Simulation summary

GGA-PBEsol predicts that an ultrathin sheet of BSe has a computed largest gap near EF of 2.893 eV and a computed energy gap between occupied and unoccupied states of 2.893 eV.
HSE06 predicts that the (100) surface of RbK2PtO4 (I-4m2) (15.8 Å film) (remark: doubtful: it includes the strain energy of another functional's geometry) has a surface energy of 0.43 J/m².
TASK gives a neutral vacant U site in monoclinic Cs2U2O7 (C2/m) (33-atom cell) (remark: doubtful) a net spin magnetic moment per cell of 0.003 Bohr magnetons.
BEEF-vdW gives a neutral Cu vacancy in Ti2WCu (P4/mmm) (32-atom cell) an average DOS within approximately ±0.4 eV of the Fermi level of 1.014 states/eV per atom.
optB88-vdW gives L21 Co2FeSi an average DOS within approximately ±0.4 eV of the Fermi level of 1.191 states/eV per atom, a spin polarization near the Fermi level of -68.01 % and a largest atomic spin magnetic moment of 2.800 Bohr magnetons. In the lab, it shows an ordered moment of 2.6 μB (L2_1 full Heusler, for Fe, 300 K, XMCD at L2).
r²SCAN predicts that rhombohedral TaNb2WC3 (R3m) has an a-axis lattice constant of 3.097 Å and a c of 30.61 Å.
rVV10 predicts that monoclinic Mn2SnS6 (C2/m) has a G_VRH of 21.12 GPa, an isotropic Young's modulus in the Voigt–Reuss–Hill (VRH) scheme of 53.42 GPa, a largest atomic spin magnetic moment of 2.864 Bohr magnetons and a νH of 0.265.
OFR2 gives hexagonal Mg3YSc3 (P63/m) (remark: doubtful: it includes the strain energy of another functional's geometry) an E_f of 0.01 eV per atom.
GGA-PBEsol predicts that a (10-11)-oriented film of Pt2B (about 10 Å thick) has a computed energy band gap of 0.00 eV.
GGA-PBEsol gives I at the Te position in cubic SnTe2 (Pa-3) (1 in 16) a substitution energy of -0.75 eV.
r²SCAN gives a neutral vacant S site (site 2 of 4) in rhombohedral CdS (R3m) (32-atom cell, Cd-rich) a ΔEf of 1.44 eV.
LDA gives a neutral vacant Zn site in rhombohedral Ca2RhZn3 (R-3m) (24-atom cell) an average DOS within approximately ±0.4 eV of the Fermi level of 0.581 states/eV per atom.
PET-OMAD-S (machine-learned potential) gives Sn substituting for Ge in ZnGeAs2 (P-4m2) (1 in 8) a substitution energy of -0.14 eV.
r²SCAN gives Pt at the Pd position in orthorhombic LaCoPdP2 (Cmme) (1 in 6) an average DOS within approximately ±0.4 eV of the Fermi level of 0.422 states/eV per atom.
HSE06 predicts that a neutral vacant Ag site in monoclinic AgAuS2 (P21/c) (32-atom cell, from the pure elements) (remark: doubtful: it includes the strain energy of another functional's geometry) has a ΔEf of 1.43 eV.
GGA-PBEsol gives triclinic Cu3AgNb4O12 (P1) (remark: doubtful) a harmonic mean of the directional hole effective masses of 2.779 m_0.
HSE06 gives tetragonal Zr2Si(001) surface (I4/mmm) (7.6 Å film) (remark: doubtful: it includes the strain energy of another functional's geometry) a surface energy of 1.92 J/m².
r²SCAN gives trigonal Ti3SiO8 (P3m1) an E_f of -3.16 eV per atom.
GGA-PBEsol predicts that tetragonal Zr2NbAu(110) surface (P4/mmm) (7.3 Å film) has a work function Φ of 4.16 eV.
HLE16 gives an ultrathin sheet of monoclinic PbMnBr4 (P2/m) (2 layers) a magnetic moment per atom of 0.83 μ_B/atom.
r²SCAN gives N at the O position (2-fold site) in orthorhombic NiV2O6 (Amm2) (16.7% N) a net spin magnetic moment per cell of 3 Bohr magnetons and a largest atomic spin magnetic moment of 1.755 Bohr magnetons.
r2SCAN+rVV10 gives a neutral vacant Cs site in triclinic CsSnFBr2 (P-1) (30-atom cell, from the pure elements) (remark: doubtful: it includes the strain energy of another functional's geometry) a ΔEf of 4.67 eV.
r²SCAN predicts that monoclinic AuSb (P21/m) has an average DOS within approximately ±0.4 eV of the Fermi level of 0.391 states/eV per atom.
HSE06 predicts that monoclinic HfNb2Sn (P21/m) (remark: doubtful: it includes the strain energy of another functional's geometry) has an E_f of -0.25 eV per atom.